Simulation summary

Within HSE06+D3(BJ), 1T-HfSe2 (P-3m1, trigonal) is found to have a computed Eg^dir of 2.025 eV. Experimentally, HfSe2 (P-3m1) has a smallest direct gap of 2.02 eV (1T, reflectivity).

Within r2SCAN0, Cd1 Hg2 Te4 Zn1 (P3m1, trigonal) is found to have a computed Eg^dir of 1.541 eV.

Within EV93, Au1 Te2 Y1 (R-3m, rhombohedral) is found to have a computed Eg^dir of 1.647 eV.

AgYSSe (R3m) (on the lattice of NaYSSe) was studied in HISS, where its computed Eg^dir equals 3.764 eV.